DFT results

trigonal Te (P3221), -1.6% uniaxial strain along [11-20]; DFT-PBEsol; strain averaged over the two transverse directions: 0.413 %
AlSb; PW91; calculated minimum direct band gap: 1.609 eV [measured: smallest direct gap 2.22 eV (300 K)]
Ca₂BiTaO₆ (P2₁/c, No. 14); SevenNet-l3i5 (machine-learned potential); G_Hill: 53.48 GPa; Young's modulus (Voigt–Reuss–Hill average): 137.3 GPa; polycrystalline Poisson's ratio ν (Hill average): 0.284; longitudinal wave speed c_L in a polycrystal: 5.178 km s⁻¹; transverse wave speed c_T in a polycrystalline solid: 2.844 km s⁻¹; elastic Debye temperature θ_D: 389.6 K
Li₂CdPb (Fm3̄m, No. 225); DFT-PBEsol; theoretical density: 7.245 g/cm³; mean nearest-neighbor separation: 2.917 Å; lattice parameter a: 6.737 Å; mean distance d_avg of the 8 nearest atoms from the Cd site: 2.917 Å [measured: a = 6.69 Å (diffraction)]
ordered Cd₀.₅Zn₀.₅SnO₂ (P4mm, No. 99), at 1.5 GPa; PBE+D3(BJ) (remark: doubtful: the gap is so narrow that the bands may be inverted); hole effective mass m_h* harmonically averaged over directions: 1.145 m₀
Si clathrate VIII, at 2 GPa; DFT-PBE; cell volume per atom: 21.9 Å^3/atom [measured: Si (Fd-3m) at ambient pressure: volume 20.02 Å³/atom (298 K, diffraction)]
Ge2Sb2Te5 (Cm); DFT-PBEsol; cell volume per atom: 29.9 Å^3/atom
BiTaO₄ (I4₁/a, No. 88); PBEsol0; calculated E_g: 5.11 eV [measured: BiTaO4 (phase not stated): band gap 2.6 eV]
AlInMnNi (P4/mmm), +1% biaxial strain in the (001) plane; DFT-PBEsol; near-Fermi-level density of states (DOS, window half-width ≈ 0.2 eV): 0.558 states/eV per atom; near-E_F spin polarization: -2.27 %; largest local magnetic moment (spin contribution): 2.474 Bohr magnetons; ΔE vs. the undeformed cell: 1.024 meV/atom; average in-plane normal stress (+ tensile, − compressive): 1.316 GPa
MgLa (Pm3̄m, No. 221), on the lattice of MgY; DFT-PBEsol; mean nearest-neighbor separation: 3.255 Å; mean distance d_avg of the 8 nearest atoms from the La site: 3.255 Å
BaPbFeO₃ (Imm2, No. 44), at 2.5 GPa; DFT-PBEsol; cell volume per atom: 15.7 Å^3/atom
ordered Mo₀.₂₅W₀.₇₅S₂ (Pmm2, No. 25); DFT-PBE; calculated minimum direct band gap: 1.446 eV [measured: Mo0.25W0.75S2 (alloy, P63/mmc): optical gap 1.9 eV (1 layer, reflectance contrast at room temperature)]
MnLi2Sn (Fm-3m); DFT (LDA); net spin moment: 0.95 μB/atom
In3BP4 (P-43m), at 0.5 GPa; DFT-PBEsol; cell volume per atom: 21.0 Å^3/atom
ordered InTe₀.₅Se₀.₅, 2D form; DFT (LDA); effective mass of electrons: 0.16 m₀
MnFeTe₂ (P3̄m1, No. 164), +0.5% uniaxial strain along [0001]; CHGNet 0.3.0 (machine-learned potential); cell volume per atom: 19.8 Å^3/atom
Zn5S3Te2 (C2), +3% uniaxial strain along [010]; DFT-PBEsol; lattice parameter a: 12.44 Å; lattice parameter b: 5.804 Å; unit-cell parameter c: 8.801 Å; theoretical density: 5.001 g/cm³; mean nearest-neighbor separation: 2.391 Å; smallest first-neighbour distance of sulfur: 2.335 Å
LaPb₂TaO₆ (C2/m, No. 12); DFT-PBEsol; hole effective mass m_h* harmonically averaged over directions: 0.822 m₀
NaMnAs (P4/nmm), +4.5% shear strain between [110] and [001]; DFT-PBE; mean nearest-neighbor separation: 2.694 Å; smallest first-neighbour distance of sodium: 3.036 Å; distance from Na to its farthest first-shell neighbor: 3.720 Å
La₂Ti₂O₅S (P4/mmm, No. 123); DFT-PBEsol; near-Fermi-level density of states (DOS, window half-width ≈ 0.2 eV): 0.368 states/eV per atom
ordered Ge₀.₅Si₀.₅O₂ (P321, No. 150), at 6 GPa; DFT-PBEsol; effective mass of electrons: 0.53 m₀
Sn3C2Ge (Cmc21); PET-MAD-S 1.6 (machine-learned potential); bulk modulus: 93 GPa
FeIr₂Ni₄Ge (P4/mmm, No. 123), -1.5% biaxial strain in the (100) plane; DFT-PBE; near-Fermi-level density of states (DOS, window half-width ≈ 0.2 eV): 0.829 states/eV per atom; near-E_F spin polarization: -17.98 %; largest local magnetic moment (spin contribution): 2.837 Bohr magnetons; ΔE vs. the undeformed cell: 7.345 meV/atom; average in-plane normal stress (+ tensile, − compressive): -6.340 GPa
VS₂, 2D form; DFT-PBE; largest local magnetic moment (spin contribution): 0.906 Bohr magnetons
LaCuOS (P4/nmm, No. 129); GW (G0W0 from PBE); calculated minimum direct band gap: 2.789 eV [measured: band gap 3.14 eV (tetragonal layered LaCuOS-type, powder, optical absorption edge)]
CsNa₂Fe₂F₇ (I4/mmm, No. 139); DFT-r2SCAN; largest local magnetic moment (spin contribution): 3.670 Bohr magnetons
In6AsSb5 (Cm); MACE-MPA-0 (machine-learned potential) (remark: without LO-TO splitting); highest Γ-point phonon frequency: 193 1/cm
Li₂MnVF₇ (Imma, No. 74); PBE+U; largest local magnetic moment (spin contribution): 4.670 Bohr magnetons
In8TeS3Se4 (P3m1); SevenNet-0+D3(BJ) (machine-learned potential) (remark: without LO-TO splitting); highest Γ-point phonon frequency: 273 1/cm
Cr₃ReSi₄ (R3, No. 146); DFT-PBE (remark: doubtful); largest local magnetic moment (spin contribution): 0.885 Bohr magnetons
Al₄N₃Sb (P3m1, No. 156); DFT (LDA) (remark: doubtful: the cells may differ in a second way, such as a distortion that only some of them made, so their differences needn't come from the stated change); near-Fermi-level density of states (DOS, window half-width ≈ 0.4 eV): 0.119 states/eV per atom
Ag2S (Fm-3m); DFT (LDA); calculated E_g: 0.00 eV [measured: Ag2S (α): band gap 1.0 eV (approximate)]